Relaxed structures from a DFT study of Cu on Y's site in Y3Al5O12 (Ia-3d)

They can include metastable forms and reference structures, such as a clean host or a free molecule. Learned potentials proposed many of the starting structures, and made any amorphous part.

A periodic cell (Al20CuO48Y11, charge -2), relaxed in r2SCAN with forces of up to 0.17 eV/Å left:
80
Lattice="6.0052 6.0052 -6.0052 6.0052 6.0052 6.0052 6.0052 -6.0052 -6.0052" pbc="T T T"
O 11.582 0.656 -10.292
Al 10.588 0.011 -9.023
O 13.233 2.56 -8.619
O 9.393 1.205 -8.417
Al 12.009 3.02 -7.496
O 8.41 3.339 -7.227
O 7.798 -0.375 -6.622
O 6.623 -4.215 -6.399
O 11.393 1.803 -6.366
O 12.608 4.224 -6.341
Al 9.013 -1.511 -6.017
Y 9.011 1.488 -6.014
Al 9.009 4.492 -6.023
Y 15.024 4.513 -6
Al 6.029 5.999 -5.972
Al 12.009 6.009 -5.998
O 6.6 1.772 -5.668
O 7.785 5.612 -5.553
O 10.224 -0.374 -5.411
O 13.81 6.369 -5.386
O 8.393 -2.608 -4.795
O 14.42 2.666 -4.777
O 9.627 3.36 -4.807
Y 6.03 -3.087 -4.472
Al 5.999 2.971 -4.515
Y 12.007 3.008 -4.49
O 6.378 -0.587 -4.214
O 12.348 0.624 -4.188
O 11.623 5.412 -4.207
O 9.442 7.293 -3.664
O 8.67 1.185 -3.627
O 15.404 4.795 -3.579
O 4.779 2.389 -3.375
O 7.239 3.437 -3.399
O 13.212 8.387 -3.368
Y 4.5 -0.007 -2.999
Al 7.519 -0.008 -3.003
Y 10.511 -0.012 -2.992
Al 3.011 3.003 -2.987
Al 9.004 2.999 -3.011
Al 10.427 6.02 -3.014
Y 13.51 6 -2.998
Al 8.985 8.974 -2.998
Cu 7.488 5.588 -2.656
O 4.771 -2.398 -2.622
O 10.796 2.406 -2.628
O 13.221 3.617 -2.628
O 8.665 -1.197 -2.373
O 2.629 1.212 -2.417
O 9.383 4.757 -2.38
O 6.385 0.582 -1.787
O 5.625 5.38 -1.755
O 11.617 6.581 -1.793
Y 6.029 3.041 -1.522
Al 12.007 3.012 -1.491
Y 12.001 9.001 -1.51
O 8.407 2.609 -1.211
O 3.598 3.345 -1.207
O 9.626 8.637 -1.194
O 4.237 -0.384 -0.607
O 10.223 0.368 -0.617
O 7.777 6.398 -0.431
O 11.415 4.209 -0.345
Al 9.021 1.5 0.013
Y 8.983 4.529 -0.045
Al 6.015 6.013 -0.002
Al 12.002 5.988 -0.002
Al 9.014 7.516 0.029
Y 2.978 1.463 0.085
O 5.433 1.788 0.342
O 6.606 4.211 0.39
O 11.393 10.2 0.371
O 10.236 6.379 0.614
O 9.58 2.659 1.213
Al 5.992 2.989 1.501
O 8.626 4.787 2.418
O 4.793 3.622 2.634
Al 9.008 2.996 2.996
Al 7.495 6.005 3.009
O 6.35 5.376 4.201

A periodic cell (Al20CuO48Y11), relaxed in r2SCAN with forces of up to 0.14 eV/Å left:
80
Lattice="6.0052 6.0052 -6.0052 6.0052 6.0052 6.0052 6.0052 -6.0052 -6.0052" pbc="T T T"
O 11.723 0.631 -10.171
Al 10.572 -0.016 -8.934
O 13.246 2.319 -8.689
O 9.409 1.23 -8.41
Al 12.008 2.953 -7.51
O 8.407 3.394 -7.19
O 7.798 -0.353 -6.622
O 6.597 -4.212 -6.366
O 11.388 1.777 -6.371
O 12.612 4.19 -6.396
Al 9.013 -1.482 -6.005
Y 9.014 1.501 -5.992
Al 9.011 4.507 -5.953
Y 15.006 4.51 -5.994
O 6.595 1.784 -5.67
O 10.221 -0.372 -5.362
O 13.783 6.371 -5.397
O 7.773 5.688 -5.321
O 8.416 -2.64 -4.795
O 14.423 2.671 -4.784
O 9.631 3.368 -4.778
Y 5.973 -2.896 -4.553
Al 6.003 2.985 -4.508
Y 12.003 2.991 -4.501
O 6.387 -0.594 -4.231
O 12.352 0.611 -4.185
O 11.609 5.409 -4.23
O 8.667 1.184 -3.609
O 15.412 4.829 -3.61
Cu 7.508 6.646 -3.644
O 9.296 7.171 -3.631
O 4.768 2.406 -3.379
O 7.235 3.447 -3.395
O 13.24 8.403 -3.367
Al 3.019 -2.99 -3
Al 9.03 -2.974 -2.999
Y 4.502 0.028 -3.029
Al 7.506 0.01 -2.999
Y 10.511 0.014 -3.016
Al 8.984 3.016 -2.99
Al 15.018 3.035 -3.017
Al 10.446 5.932 -2.985
Y 13.51 6.021 -3.014
O 4.827 -2.4 -2.64
O 10.797 2.362 -2.628
O 13.22 3.623 -2.646
O 8.62 -1.235 -2.397
O 2.622 1.231 -2.406
O 9.416 4.713 -2.341
O 6.357 0.58 -1.79
O 11.608 6.615 -1.823
O 5.599 5.348 -1.71
Al 12.004 3.005 -1.518
Y 6.054 3.093 -1.541
Y 12.018 8.997 -1.504
O 8.384 2.605 -1.2
O 3.581 3.396 -1.231
O 9.597 8.641 -1.22
O 4.182 -0.363 -0.602
O 10.225 0.37 -0.549
O 11.432 4.237 -0.39
O 7.779 6.401 -0.442
Y 3.035 1.547 -0.106
Y 8.96 4.549 -0.086
Al 5.989 -0.001 -0.01
Al 11.987 -0.002 -0.028
Al 8.996 1.512 0.023
Al 6.03 5.995 -0.012
Al 12.005 6.023 -0.029
Al 9.011 7.515 0.021
O 5.377 1.79 0.356
O 6.628 4.205 0.401
O 11.422 10.23 0.37
O 10.246 6.386 0.601
O 9.635 2.648 1.215
Al 6.016 2.981 1.492
O 8.655 4.795 2.424
O 4.787 3.554 2.633
Al 7.508 6.005 2.996
O 6.392 5.401 4.237

A periodic cell (Al20CuO48Y11, atomic moments summing to 1.9 μB), relaxed in r2SCAN with forces of up to 0.12 eV/Å left:
80
Lattice="6.0052 6.0052 -6.0052 6.0052 6.0052 6.0052 6.0052 -6.0052 -6.0052" pbc="T T T"
O 11.8 0.616 -10.171
Al 10.603 -0.001 -9.011
Al 9.024 2.992 -9.013
Al 14.981 2.996 -8.996
O 13.23 2.513 -8.61
O 9.427 1.195 -8.418
Al 11.994 3.023 -7.489
O 8.419 3.343 -7.234
O 7.789 -0.37 -6.625
O 6.607 -4.21 -6.386
O 11.4 1.789 -6.376
O 12.6 4.23 -6.349
Al 9.011 -1.505 -6.025
Y 9.014 1.493 -6.015
Al 9.027 4.482 -6.027
Y 15.018 4.511 -6.001
Al 6.036 5.993 -5.998
Al 11.998 6.008 -5.999
O 6.595 1.774 -5.668
O 10.248 -0.38 -5.454
O 7.789 5.603 -5.51
O 13.794 6.373 -5.391
O 8.411 -2.625 -4.8
O 14.424 2.661 -4.782
O 9.62 3.371 -4.793
Y 6.037 -3.003 -4.489
Al 5.989 2.98 -4.527
Y 12.007 3.009 -4.501
O 6.384 -0.605 -4.224
O 12.368 0.614 -4.206
O 11.594 5.411 -4.201
O 8.66 1.195 -3.627
O 15.433 4.809 -3.599
O 9.216 7.162 -3.617
O 4.784 2.385 -3.381
O 7.224 3.487 -3.406
O 13.232 8.391 -3.374
Y 4.507 -0.001 -3.005
Al 7.51 -0.001 -3.006
Y 10.508 -0.001 -3.007
Al 3.018 3.011 -3.003
Al 8.975 3.007 -3.019
Cu 7.513 6.01 -3.003
Al 10.42 6.004 -3.005
Y 13.515 6.005 -3.006
O 4.784 -2.387 -2.63
O 10.774 2.447 -2.628
O 13.232 3.619 -2.638
O 8.66 -1.198 -2.385
O 2.629 1.217 -2.401
O 9.218 4.845 -2.392
O 6.384 0.603 -1.788
O 5.799 5.391 -1.848
O 11.594 6.597 -1.81
Y 6.037 3.001 -1.522
Al 12.011 3.018 -1.503
Y 12.007 9 -1.512
O 8.411 2.623 -1.211
O 3.627 3.38 -1.229
O 9.62 8.638 -1.217
O 4.223 -0.374 -0.618
O 10.248 0.378 -0.558
O 7.789 6.406 -0.501
O 11.388 4.228 -0.382
Y 2.975 1.487 -0.004
Al 9.011 1.503 0.014
Y 8.979 4.516 -0.002
Al 6.037 6.016 -0.014
Al 11.998 6.001 -0.012
Al 9.027 7.527 0.017
O 5.383 1.775 0.377
O 6.607 4.209 0.374
O 11.4 10.22 0.365
O 10.228 6.378 0.612
O 9.633 2.624 1.223
Al 6.006 2.986 1.496
O 8.634 4.786 2.396
O 4.768 3.556 2.622
Al 7.508 6.004 3
O 6.362 5.389 4.2

A periodic cell (Al20CuO48Y11, charge +2), relaxed in r2SCAN with forces of up to 0.36 eV/Å left:
80
Lattice="6.0052 6.0052 -6.0052 6.0052 6.0052 6.0052 6.0052 -6.0052 -6.0052" pbc="T T T"
O 11.595 0.744 -10.403
Al 10.64 -0.076 -9.263
Al 9.051 2.944 -9.018
O 13.289 2.248 -8.569
O 9.54 1.095 -8.437
Al 11.996 2.925 -7.489
O 8.468 3.29 -7.244
O 7.797 -0.357 -6.576
O 6.617 -4.186 -6.468
O 12.602 4.169 -6.388
O 11.404 1.717 -6.341
Al 9.009 -1.511 -5.987
Y 8.987 1.493 -5.98
Al 8.985 4.494 -6.038
Y 14.992 4.516 -6.032
Al 11.998 5.965 -5.993
Al 12.026 0.05 -5.724
O 6.577 1.826 -5.607
O 7.76 5.626 -5.615
O 10.242 -0.37 -5.393
O 13.791 6.369 -5.412
O 8.392 -2.654 -4.776
O 14.385 2.645 -4.774
O 9.506 3.414 -4.738
Y 6.008 -3.065 -4.552
Al 5.827 3.008 -4.546
Y 12.028 3.05 -4.48
O 6.352 -0.588 -4.219
O 11.645 5.364 -4.203
O 12.381 0.669 -4.088
O 15.428 4.736 -3.65
O 8.575 1.291 -3.569
O 9.339 7.204 -3.602
O 6.992 3.8 -3.372
O 13.254 8.378 -3.374
O 4.76 2.331 -3.347
Al 9.038 -2.946 -3.016
Y 4.493 -0.049 -2.984
Al 7.478 0.013 -3.013
Al 2.999 2.989 -2.987
Al 9.011 3.047 -2.978
Al 10.549 6.014 -3.006
Y 13.585 5.995 -2.984
Y 10.48 0.036 -2.929
O 4.845 -2.46 -2.66
O 10.755 2.545 -2.629
O 13.246 3.642 -2.631
O 6.253 4.88 -2.56
Cu 8.024 6.509 -2.455
O 8.608 -1.218 -2.432
O 2.642 1.209 -2.366
O 9.209 5.005 -2.341
O 6.373 0.588 -1.763
O 11.661 6.615 -1.79
Al 12.013 3.072 -1.509
Y 12.04 9.02 -1.503
Y 5.968 2.848 -1.443
O 8.366 2.697 -1.24
O 3.652 3.405 -1.212
O 9.587 8.614 -1.228
O 10.182 0.397 -0.685
O 4.237 -0.403 -0.606
O 7.695 6.417 -0.534
O 11.365 4.244 -0.367
Al 12.021 0.02 -0.032
Y 2.92 1.45 -0.024
Al 8.984 1.515 -0.032
Al 11.997 6.012 0.012
Al 9.008 7.537 0.044
Y 8.975 4.506 0.064
O 11.313 10.242 0.342
O 5.376 1.748 0.433
O 6.532 4.254 0.355
O 10.189 6.375 0.6
O 9.568 2.649 1.189
Al 6.012 2.99 1.518
O 8.624 4.777 2.426
O 4.789 3.584 2.639
Al 7.514 5.989 3.09
O 6.314 5.35 4.198

A periodic cell (Al20CuO48Y11, charge +2, atomic moments summing to 1.9 μB), relaxed in r2SCAN with forces of up to 0.39 eV/Å left:
80
Lattice="6.0052 6.0052 -6.0052 6.0052 6.0052 6.0052 6.0052 -6.0052 -6.0052" pbc="T T T"
O 11.647 0.727 -10.361
Al 10.597 -0.05 -9.243
Al 9.04 2.966 -9.019
O 13.242 2.323 -8.6
O 9.52 1.115 -8.44
Al 11.989 2.957 -7.498
O 8.456 3.3 -7.239
O 7.799 -0.351 -6.58
O 6.627 -4.189 -6.431
O 11.42 1.717 -6.365
O 12.594 4.182 -6.375
Al 9.019 -1.503 -5.993
Y 8.993 1.496 -5.979
Al 8.991 4.489 -6.025
Y 14.983 4.511 -6.036
Al 11.99 5.966 -5.977
Al 12.05 0.053 -5.747
O 6.578 1.834 -5.601
O 7.764 5.621 -5.577
O 10.256 -0.363 -5.406
O 13.788 6.365 -5.399
O 8.405 -2.643 -4.783
O 14.396 2.636 -4.778
O 9.528 3.392 -4.744
Al 5.811 3.015 -4.554
Y 6.037 -3.005 -4.537
Y 12.032 3.043 -4.484
O 6.358 -0.584 -4.217
O 11.632 5.371 -4.189
O 12.398 0.659 -4.107
O 8.583 1.295 -3.563
O 15.433 4.738 -3.642
O 9.32 7.207 -3.538
O 6.948 3.864 -3.366
O 13.249 8.387 -3.376
O 4.769 2.332 -3.341
Al 9.015 -2.97 -3
Y 4.49 -0.048 -2.984
Al 7.482 0.019 -3.006
Al 3.001 2.985 -2.984
Al 9.085 3.043 -2.956
Al 10.504 5.991 -2.984
Y 13.552 5.996 -2.984
Y 10.486 0.028 -2.935
O 4.815 -2.43 -2.656
O 10.799 2.476 -2.622
O 13.253 3.637 -2.63
Cu 7.801 6.378 -2.626
O 6.267 4.952 -2.545
O 8.615 -1.206 -2.419
O 2.644 1.211 -2.357
O 9.247 4.874 -2.375
O 6.368 0.585 -1.758
O 11.648 6.613 -1.786
Al 12.031 3.053 -1.5
Y 12.028 9.016 -1.511
Y 5.98 2.827 -1.441
O 8.363 2.665 -1.237
O 3.663 3.407 -1.213
O 9.589 8.629 -1.224
O 4.23 -0.398 -0.595
O 10.204 0.395 -0.639
O 7.721 6.407 -0.574
O 11.384 4.243 -0.374
Y 2.938 1.453 0.005
Al 8.982 1.508 -0.018
Y 9.002 4.501 0.021
Al 11.996 6.018 0.009
Al 9.004 7.528 0.017
O 6.539 4.25 0.339
O 11.31 10.249 0.333
O 5.381 1.757 0.431
O 10.192 6.375 0.595
O 9.59 2.637 1.194
Al 6.004 3.003 1.521
O 8.62 4.78 2.406
O 4.783 3.601 2.641
Al 7.523 5.993 3.082
O 6.326 5.363 4.2
Al 6.03 6.019 5.961

A periodic cell (Al20CuO48Y11, charge +4, atomic moments summing to 1.8 μB), relaxed in r2SCAN with forces of up to 0.19 eV/Å left:
80
Lattice="6.0052 6.0052 -6.0052 6.0052 6.0052 6.0052 6.0052 -6.0052 -6.0052" pbc="T T T"
O 11.86 0.601 -10.107
Al 9.007 -2.982 -8.975
Al 10.545 -0.017 -9.035
O 13.196 2.371 -8.542
O 9.41 1.188 -8.436
Al 11.916 3.01 -7.454
O 8.444 3.314 -7.237
O 7.77 -0.397 -6.625
O 12.592 4.204 -6.361
O 6.615 -4.237 -6.338
O 11.375 1.765 -6.348
Al 8.989 -1.516 -6
Al 11.982 -0.009 -5.979
Y 8.993 1.45 -6.032
Al 9.078 4.403 -6.017
Y 14.952 4.515 -6.039
Al 11.996 5.991 -5.997
O 6.584 1.753 -5.69
O 7.719 5.496 -5.6
O 10.225 -0.398 -5.403
O 13.771 6.383 -5.416
O 8.389 -2.652 -4.777
O 14.464 2.633 -4.798
Al 5.522 2.742 -4.786
O 9.545 3.315 -4.719
Y 6.014 -2.964 -4.516
Y 12.085 2.97 -4.505
O 6.34 -0.618 -4.242
O 12.422 0.571 -4.243
O 11.59 5.387 -4.228
O 8.615 1.19 -3.59
O 15.419 4.781 -3.626
O 9.18 7.177 -3.577
O 13.241 8.386 -3.396
O 4.854 2.406 -3.278
O 7.956 4.82 -3.06
Al 10.458 6.067 -3.076
Y 10.522 -0.08 -3.034
Y 4.498 -0.05 -2.957
Al 7.471 -0.033 -3.014
Al 9.222 2.785 -2.971
Y 13.512 5.991 -3.019
Al 15.029 8.966 -3.02
O 4.792 -2.404 -2.651
Cu 7.337 6.526 -2.666
O 10.893 2.312 -2.627
O 13.249 3.606 -2.632
O 9.282 4.713 -2.483
O 8.611 -1.25 -2.424
O 2.654 1.225 -2.393
O 6.37 0.596 -1.779
O 5.677 5.407 -1.786
O 11.573 6.582 -1.825
Y 12.081 9.016 -1.57
Al 12.063 2.983 -1.486
Y 6.026 2.946 -1.446
O 8.408 2.645 -1.297
O 3.635 3.376 -1.201
O 9.638 8.65 -1.247
O 7.78 6.413 -0.734
O 4.203 -0.394 -0.588
O 10.218 0.368 -0.573
O 11.338 4.205 -0.42
Al 11.988 5.965 -0.052
Al 8.994 7.536 -0.062
Al 11.955 -0.004 -0.004
Y 2.977 1.492 -0.019
Al 8.982 1.502 -0.019
Y 8.979 4.496 0.087
O 5.366 1.788 0.374
O 6.633 4.215 0.35
O 11.347 10.212 0.357
O 10.206 6.445 0.611
O 9.624 2.616 1.189
Al 6.026 2.995 1.485
O 8.644 4.771 2.386
O 4.8 3.582 2.612
Al 3.029 3.01 2.992
Al 7.542 6.011 2.999
O 6.411 5.397 4.233

A periodic cell (Al20CuO48Y11, charge -1, atomic moments summing to 1 μB), relaxed in r2SCAN with forces of up to 0.17 eV/Å left:
80
Lattice="6.0052 6.0052 -6.0052 6.0052 6.0052 6.0052 6.0052 -6.0052 -6.0052" pbc="T T T"
O 11.592 0.653 -10.297
Al 10.576 0.01 -9.055
Al 9.011 2.981 -9.003
O 13.235 2.556 -8.618
O 9.399 1.19 -8.408
Al 12.009 3.022 -7.5
O 8.414 3.337 -7.23
O 7.786 -0.37 -6.614
O 6.626 -4.211 -6.404
O 11.41 1.792 -6.372
O 12.605 4.225 -6.342
Al 9.005 -1.511 -6.022
Al 12.003 0.003 -6.001
Y 9.007 1.491 -6.013
Al 9.009 4.495 -6.027
Y 15.026 4.503 -6.01
Al 6.029 6.008 -5.984
Al 12.007 5.998 -5.986
O 6.607 1.798 -5.632
O 7.783 5.611 -5.56
O 10.226 -0.371 -5.434
O 13.805 6.362 -5.388
O 8.388 -2.606 -4.8
O 14.411 2.629 -4.802
O 9.609 3.367 -4.796
Y 6.042 -3.095 -4.47
Al 6.01 3.023 -4.501
Y 12.01 3.009 -4.494
O 6.366 -0.579 -4.212
O 12.38 0.608 -4.226
O 11.619 5.403 -4.195
O 9.427 7.294 -3.658
O 8.639 1.223 -3.613
O 15.405 4.781 -3.596
O 4.807 2.395 -3.37
O 7.232 3.61 -3.35
O 13.217 8.388 -3.363
Y 4.5 -0.016 -2.989
Al 7.512 -0.004 -3.004
Y 10.51 -0.009 -2.995
Al 3.014 2.993 -2.998
Al 9.015 2.998 -3.007
Y 13.511 5.992 -2.99
Al 10.442 6.05 -3.015
Al 8.985 8.985 -3.008
O 4.769 -2.401 -2.625
O 10.792 2.43 -2.632
O 13.231 3.61 -2.634
O 8.665 -1.188 -2.387
O 2.641 1.209 -2.424
O 9.338 4.807 -2.38
Cu 7.507 5.449 -2.447
O 6.384 0.595 -1.78
O 5.675 5.381 -1.806
O 11.617 6.596 -1.78
Y 5.986 2.955 -1.481
Al 12.013 3.018 -1.492
Y 11.999 9.011 -1.502
O 8.409 2.63 -1.208
O 3.615 3.348 -1.209
O 9.626 8.638 -1.213
O 4.239 -0.381 -0.605
O 10.219 0.369 -0.634
O 7.781 6.353 -0.608
O 11.397 4.21 -0.347
Al 9.015 1.488 0.002
Y 9.027 4.483 0.046
Al 11.998 5.999 0.007
Al 9.003 7.503 -0.022
Y 2.966 1.46 0.09
O 5.43 1.778 0.371
O 6.604 4.209 0.371
O 11.392 10.219 0.369
O 10.206 6.372 0.606
O 9.582 2.628 1.223
Al 5.998 2.998 1.512
O 8.627 4.779 2.404
O 4.794 3.636 2.631
Al 7.502 6.004 3.006
O 6.348 5.388 4.188

A periodic cell (Al20CuO48Y11, charge +1, atomic moments summing to 0.9 μB), relaxed in r2SCAN with forces of up to 0.24 eV/Å left:
80
Lattice="6.0052 6.0052 -6.0052 6.0052 6.0052 6.0052 6.0052 -6.0052 -6.0052" pbc="T T T"
O 11.73 0.637 -10.169
Al 10.563 -0.01 -8.949
O 13.242 2.302 -8.696
O 9.412 1.226 -8.401
Al 12.001 2.948 -7.511
O 8.408 3.399 -7.186
O 7.789 -0.351 -6.622
O 6.601 -4.209 -6.365
O 11.389 1.77 -6.37
O 12.61 4.185 -6.4
Al 9 -1.481 -6.005
Y 9.004 1.505 -5.997
Y 15.003 4.506 -6
Al 9.017 4.51 -5.949
O 6.591 1.79 -5.66
O 10.219 -0.372 -5.375
O 13.782 6.365 -5.399
O 7.776 5.695 -5.304
O 8.412 -2.643 -4.797
O 14.427 2.661 -4.791
O 9.629 3.371 -4.77
Y 5.969 -2.885 -4.56
Al 5.994 2.998 -4.513
Y 12.014 2.997 -4.504
O 6.378 -0.595 -4.236
O 12.364 0.607 -4.191
O 11.606 5.402 -4.228
Cu 7.507 6.67 -3.667
O 8.655 1.19 -3.607
O 15.418 4.827 -3.618
O 9.288 7.168 -3.637
O 4.782 2.409 -3.374
O 7.25 3.461 -3.387
O 13.241 8.402 -3.361
Al 3.018 -2.992 -2.994
Al 9.033 -2.969 -3.006
Y 4.501 0.024 -3.025
Al 7.498 0.003 -3.003
Y 10.509 0.006 -3.008
Al 9.001 2.99 -2.989
Al 15.023 3.035 -3.023
Al 10.456 5.95 -2.991
Y 13.511 6.018 -3.014
O 4.826 -2.401 -2.643
O 10.798 2.376 -2.628
O 13.228 3.622 -2.648
O 8.618 -1.235 -2.406
O 2.63 1.236 -2.405
O 9.418 4.71 -2.33
O 6.359 0.585 -1.789
O 11.605 6.623 -1.822
O 5.598 5.335 -1.707
Y 6.052 3.04 -1.516
Al 12.017 3.005 -1.519
Y 12.022 9.005 -1.5
O 8.391 2.607 -1.199
O 3.595 3.411 -1.235
O 9.594 8.638 -1.233
O 4.182 -0.359 -0.6
O 10.225 0.37 -0.561
O 7.764 6.393 -0.454
O 11.415 4.241 -0.406
Y 3.038 1.555 -0.116
Al 5.99 -0.007 -0.009
Al 11.985 0.005 -0.033
Al 8.996 1.504 0.023
Y 8.964 4.521 -0.031
Al 6.011 5.993 0.013
Al 12 6.028 -0.03
Al 9.02 7.519 0.008
O 5.377 1.786 0.366
O 6.623 4.205 0.399
O 11.424 10.243 0.372
O 10.232 6.381 0.597
O 9.635 2.637 1.22
Al 6.017 2.981 1.5
O 8.653 4.793 2.419
O 4.787 3.564 2.634
Al 7.516 6.008 3.001
O 6.395 5.41 4.238

A periodic cell (Al20CuO48Y11, charge +1, atomic moments summing to 2.7 μB), relaxed in r2SCAN with forces of up to 0.14 eV/Å left:
80
Lattice="6.0052 6.0052 -6.0052 6.0052 6.0052 6.0052 6.0052 -6.0052 -6.0052" pbc="T T T"
O 11.773 0.64 -10.186
Al 9.022 -2.978 -9.008
Al 10.59 0.008 -9
O 13.242 2.4 -8.611
O 9.424 1.209 -8.41
Al 11.992 2.997 -7.489
O 8.416 3.363 -7.225
O 7.783 -0.362 -6.625
O 6.614 -4.208 -6.385
O 11.394 1.783 -6.369
O 12.602 4.221 -6.371
Al 9.001 -1.491 -6.017
Y 9.003 1.497 -6.019
Al 9.024 4.488 -6.006
Y 15.013 4.524 -6.004
O 6.587 1.782 -5.676
O 10.24 -0.37 -5.444
O 7.773 5.609 -5.42
O 13.791 6.378 -5.401
O 8.4 -2.622 -4.796
O 14.427 2.681 -4.781
O 9.622 3.373 -4.786
Y 6.019 -2.97 -4.521
Al 5.97 2.983 -4.542
Y 12.013 3.022 -4.496
O 6.375 -0.599 -4.229
O 12.377 0.614 -4.202
O 11.595 5.409 -4.213
O 8.652 1.202 -3.619
O 15.432 4.821 -3.601
O 9.245 7.186 -3.64
O 4.786 2.399 -3.378
O 7.232 3.477 -3.428
O 13.232 8.403 -3.378
Cu 7.505 6.13 -3.095
Al 3.018 -3.005 -3.008
Al 8.998 -2.997 -3.002
Y 4.501 0.006 -3.006
Al 7.496 0.005 -3.009
Y 10.504 0.004 -3.004
Al 8.994 3.021 -3.015
Al 10.427 5.999 -3.01
Y 13.51 6.014 -3.007
O 4.811 -2.395 -2.642
O 10.778 2.448 -2.632
O 13.234 3.627 -2.637
O 8.632 -1.212 -2.399
O 2.634 1.232 -2.402
O 9.184 4.88 -2.411
O 5.831 5.422 -1.873
O 6.372 0.61 -1.789
O 11.59 6.607 -1.816
Y 6.033 3.01 -1.516
Al 12.015 3.02 -1.508
Y 12.013 9.004 -1.52
O 8.407 2.641 -1.22
O 3.626 3.397 -1.224
O 9.616 8.646 -1.226
O 4.201 -0.362 -0.612
O 10.24 0.385 -0.573
O 7.775 6.437 -0.458
O 11.385 4.231 -0.39
Al 0.01 0.003 -0.005
Al 5.991 0.007 0
Y 2.99 1.512 -0.033
Al 9.003 1.513 0.003
Y 8.982 4.519 -0.004
Al 6.015 6.016 -0.013
Al 11.996 6.009 -0.021
Al 9.043 7.55 0.027
O 5.38 1.786 0.372
O 6.606 4.223 0.362
O 11.401 10.238 0.361
O 10.225 6.382 0.608
O 9.631 2.629 1.217
Al 6.009 2.998 1.488
O 8.644 4.789 2.395
O 4.775 3.577 2.619
Al 7.525 6.011 3.001
O 6.387 5.407 4.214

A periodic cell (Al20CuO48Y11, charge +3, atomic moments summing to 0.9 μB), relaxed in r2SCAN with forces of up to 0.38 eV/Å left:
80
Lattice="6.0052 6.0052 -6.0052 6.0052 6.0052 6.0052 6.0052 -6.0052 -6.0052" pbc="T T T"
O 11.603 0.707 -10.4
Al 10.615 -0.101 -9.218
Al 9.063 2.941 -9.011
O 13.288 2.244 -8.569
O 9.547 1.097 -8.437
Al 11.997 2.922 -7.479
O 8.472 3.295 -7.236
O 7.798 -0.348 -6.576
O 6.611 -4.195 -6.434
O 12.589 4.174 -6.383
O 11.403 1.713 -6.337
Al 9.014 -1.495 -5.989
Al 5.996 0.019 -5.995
Y 8.987 1.491 -5.962
Al 8.993 4.476 -6.021
Y 14.969 4.505 -6.036
Al 11.991 5.968 -5.984
Al 12.027 0.047 -5.731
O 6.58 1.836 -5.6
O 7.709 5.608 -5.604
O 10.245 -0.366 -5.383
O 13.786 6.367 -5.414
O 8.404 -2.643 -4.775
O 14.387 2.641 -4.771
O 9.492 3.42 -4.711
Al 5.814 3.019 -4.552
Y 6.056 -2.976 -4.541
Y 12.036 3.044 -4.474
O 6.364 -0.588 -4.217
O 11.645 5.362 -4.201
O 12.388 0.659 -4.095
O 15.416 4.734 -3.656
O 8.581 1.291 -3.552
O 9.326 7.189 -3.618
O 6.964 3.892 -3.398
O 13.268 8.383 -3.381
O 4.768 2.338 -3.34
Al 9.046 -2.94 -3.011
Y 4.501 -0.04 -2.986
Al 7.478 0.017 -3
Y 10.482 0.031 -2.95
Al 2.998 2.989 -2.986
Al 9.039 3.038 -2.957
Al 10.55 6.012 -3.008
Y 13.573 5.995 -2.984
O 4.855 -2.457 -2.659
O 10.768 2.526 -2.616
O 13.251 3.635 -2.621
O 6.218 4.926 -2.579
O 8.611 -1.214 -2.423
O 2.646 1.209 -2.358
Cu 8.06 6.529 -2.412
O 9.221 5.008 -2.317
O 6.363 0.59 -1.755
O 11.661 6.622 -1.792
Y 5.975 2.852 -1.45
Al 12.021 3.063 -1.499
Y 12.039 9.001 -1.512
O 8.364 2.7 -1.236
O 3.655 3.411 -1.209
O 9.585 8.604 -1.232
O 10.188 0.397 -0.667
O 4.204 -0.39 -0.588
O 7.706 6.413 -0.53
O 11.379 4.248 -0.365
Al 11.98 0.012 -0.086
Y 2.947 1.49 -0.03
Al 8.973 1.51 -0.033
Y 8.993 4.504 0.07
Al 9.019 7.536 0.052
O 6.537 4.252 0.344
O 11.3 10.246 0.324
O 5.374 1.758 0.43
O 10.198 6.375 0.609
O 9.619 2.609 1.197
Al 6.019 2.997 1.519
O 8.641 4.768 2.414
O 4.795 3.59 2.642
Al 7.533 5.989 3.067
O 6.348 5.352 4.196
